DFT results

PET-OMAD-S (machine-learned potential) gives Al (external pressure of 2.5 GPa) a shear modulus (Hill average) of 41.23 GPa, a Young's modulus (Hill average) of 106.9 GPa, an elastic constant C11 of 133.6 GPa, an elastic constant C12 of 64.52 GPa, an elastic constant C44 of 46.42 GPa and a Poisson's ratio (Hill average) of 0.296. Experimentally, Al (Fm-3m) at ambient pressure has a shear modulus of 25 GPa (approximate), a Young's modulus of 70 GPa (thin rod), a C44 of 28.34 GPa (single crystal, 298 K) and a Poisson's ratio of 0.33 (>99.5% pure). Experimentally, Al (cubic, Fm-3m) at ambient pressure has a C12 of 61.3 GPa (single crystal, 298 K). Experimentally, Al (fcc, Fm-3m) at ambient pressure has a C11 of 106.8 GPa (298 K).

PBEsol predicts that ordered Mg0.5Zn0.5O (R3m) (-0.75% biaxial strain parallel to (0001)) has a shear modulus (Hill average) of 40.95 GPa, a Young's modulus (Hill average) of 111.8 GPa, an elastic constant C11 of 216.6 GPa, an elastic constant C12 of 110.4 GPa and an elastic constant C13 of 89.40 GPa.

PBEsol predicts that rhombohedral Al4C3 has a shear modulus (Hill average) of 114.9 GPa, a Young's modulus (Hill average) of 279.9 GPa, an elastic constant C11 of 331.4 GPa, an elastic constant C12 of 120.0 GPa and an elastic constant C13 of 53.36 GPa.

PBEsol gives GaInScN3 (P3m1) a shear modulus (Hill average) of 106.3 GPa, a Young's modulus (Hill average) of 271.6 GPa, an elastic constant C11 of 377.5 GPa, an elastic constant C12 of 139.3 GPa and an elastic constant C13 of 101.0 GPa.

PBEsol predicts that PbSn3O8 (Immm) has a shear modulus (Hill average) of 74.35 GPa, a Young's modulus (Hill average) of 195.3 GPa, a highest zone-centre vibration of the computed cell of 705.4 cm⁻¹, a Poisson's ratio (Hill average) of 0.314, a longitudinal speed of sound in a polycrystal of 6.025 km/s and a transverse speed of sound in a polycrystal of 3.139 km/s.

PET-OMAD-S (machine-learned potential) predicts that ordered InP0.5Sb0.5 (P3m1) has a shear modulus (Hill average) of 20.65 GPa, a Young's modulus (Hill average) of 54.44 GPa, an elastic constant C11 of 78.14 GPa, an elastic constant C12 of 39.29 GPa, an elastic constant C13 of 28.87 GPa and an elastic constant C33 of 99.55 GPa.

rev-vdW-DF2 gives SiC (P-6m2) (-1.5% biaxial strain in the (0001) plane) a shear modulus (Hill average) of 58.07 GPa, a Young's modulus (Hill average) of 147.6 GPa, an elastic constant C11 of 570.4 GPa, an elastic constant C12 of 220.6 GPa and an elastic constant C13 of 8.66 GPa. As measured, unstrained SiC (hexagonal, P63mc) has a Young's modulus of 448 GPa. As measured, unstrained SiC (phase not stated) has a shear modulus of 179 GPa (ceramic, 293 K, sintered).

PET-OMat-S (machine-learned potential) predicts that HfSiC2 (P3m1) has a shear modulus (Hill average) of 52.98 GPa, a Young's modulus (Hill average) of 142.8 GPa, an elastic constant C11 of 256.7 GPa, an elastic constant C12 of 88.38 GPa, an elastic constant C13 of 115.8 GPa and an elastic constant C33 of 250.6 GPa.

PET-OMat-S (machine-learned potential) predicts that tetragonal LaC2 (I4/mmm) has a shear modulus (Hill average) of 30.37 GPa, a Young's modulus (Hill average) of 81.90 GPa, an elastic constant C11 of 126.5 GPa, an elastic constant C12 of 71.74 GPa, an elastic constant C13 of 26.82 GPa and an elastic constant C33 of 344.2 GPa.

PET-MAD-S 1.6 (machine-learned potential) predicts that Ta3MoC2 (P3m1) has a shear modulus (Hill average) of 109.7 GPa, a Young's modulus (Hill average) of 286.2 GPa, an elastic constant C11 of 413.7 GPa, an elastic constant C12 of 134.1 GPa, an elastic constant C13 of 164.8 GPa and an elastic constant C33 of 450.1 GPa.

PBEsol predicts that InNaSe2 (R-3m) (-1.2% biaxial strain parallel to (0001)) has a shear modulus (Hill average) of 26.64 GPa, a Young's modulus (Hill average) of 66.90 GPa, an elastic constant C11 of 96.30 GPa, an elastic constant C12 of 32.50 GPa and an elastic constant C13 of 24.04 GPa.

GFN1-xTB (tight binding) gives Al4AsP3 (P-43m) a shear modulus (Hill average) of 35.77 GPa, a Young's modulus (Hill average) of 91.63 GPa, a highest zone-centre vibration of the computed cell of 379.9 cm⁻¹, an energy of mixing from AlAs and AlP in the F-43m structure of -21.68 meV/atom, a Poisson's ratio (Hill average) of 0.281 and a Vickers hardness (empirical estimate) of 5.401 GPa.

PBEsol predicts that antifluorite Li2S has a shear modulus (Hill average) of 33.62 GPa, a Young's modulus (Hill average) of 79.68 GPa, an elastic constant C11 of 85.88 GPa, an elastic constant C12 of 20.25 GPa and an elastic constant C44 of 34.18 GPa.

PET-OMAD-S (machine-learned potential) predicts that wurtzite BP (P63mc) has a shear modulus (Hill average) of 137.8 GPa, a Young's modulus (Hill average) of 322.3 GPa, a highest zone-centre vibration of the computed cell of 789.5 cm⁻¹, a Poisson's ratio (Hill average) of 0.169, a longitudinal speed of sound in a polycrystal of 10.74 km/s and a transverse speed of sound in a polycrystal of 6.775 km/s. In experiments on BP (F-43m), the shear modulus is 136 GPa, the Young's modulus is 324 GPa and the Poisson's ratio is 0.19.

PBE gives rock-salt BaS a shear modulus (Hill average) of 24.44 GPa, a Young's modulus (Hill average) of 61.38 GPa, an elastic constant C11 of 90.32 GPa, an elastic constant C12 of 17.72 GPa and an elastic constant C44 of 18.66 GPa.

PBEsol gives zircon-type LuPO4 a shear modulus (Hill average) of 72.15 GPa, a Young's modulus (Hill average) of 187.7 GPa, an elastic constant C11 of 293.9 GPa, an elastic constant C12 of 32.81 GPa and an elastic constant C13 of 104.1 GPa. Measurements on it find a shear modulus of 73.3 GPa (Hill average of elastic constants measured by Brillouin scattering), a Young's modulus of 192.1 GPa (Hill average of elastic constants measured by Brillouin scattering), a C11 of 320 GPa (Brillouin scattering), a C12 of 36 GPa (Brillouin scattering) and a C13 of 115 GPa (Brillouin scattering).